{"compound": "W2OsN", "space_group": "P63/mmc", "method": "r2SCAN, with independent particles", "imaginary part of the film's refractive index at 365 nm": 2.81, "thin-film refractive index (n) at λ = 365 nm": 4.36}
{"compound": "(12-32)-oriented Sc8C3P4 surface", "space_group": "R-3m", "method": "DFT-r2SCAN", "E_surf [J/m^2]": 1.11}
{"compound": "V2Mo2O11", "space_group": "P1", "method": "r2SCAN+U", "static relative permittivity": 35.5}
{"compound": "ZrN", "space_group": "R-3m", "system": "spin-orbit: if heavy", "method": "isotropic Eliashberg theory in r2SCAN", "isotropic Eliashberg Tc [K]": 6.7, "lab value": "ZrN (B1 (NaCl), Fm-3m): superconducting temperature = 9.8 K (maximum reported, may be off-stoichiometric)"}
{"compound": "RuRh3In4", "space_group": "Im-3m", "method": "DFT-PBEsol", "bulk resistivity at room temperature [uOhm cm]": 3.9}
{"compound": "nitrogen trifluoride", "space_group": "R-3", "method": "DFT-HSE06", "calculated band gap [eV]": 9.18}
{"compound": "Cu4Zn", "space_group": "I4/m", "method": "DFT-r2SCAN", "volume per atom [A^3/atom]": 11.8}
{"compound": "KNa9In2O8", "space_group": "Pnma", "method": "DFT-r2SCAN", "shear elastic modulus [GPa]": 27, "elastic modulus [GPa]": 69}
{"compound": "Lu2PdSi3", "space_group": "C2221", "method": "DFT-r2SCAN", "compression modulus [GPa]": 118}
{"compound": "gaudefroyite (Ca4Mn3O3(BO3)3(CO3))", "method": "r2SCAN+U", "volume per atom [A^3/atom]": 11.1, "lab value": "volume = 11.01 Å³/atom (diffraction)"}
{"compound": "Ra2GeO4", "space_group": "Pnma", "method": "DFT-r2SCAN", "shear elastic modulus [GPa]": 24, "elastic modulus [GPa]": 64}
{"compound": "CsRbPbSi", "space_group": "I41/a", "method": "DFT-r2SCAN", "calculated minimum direct energy gap [eV]": 1.19}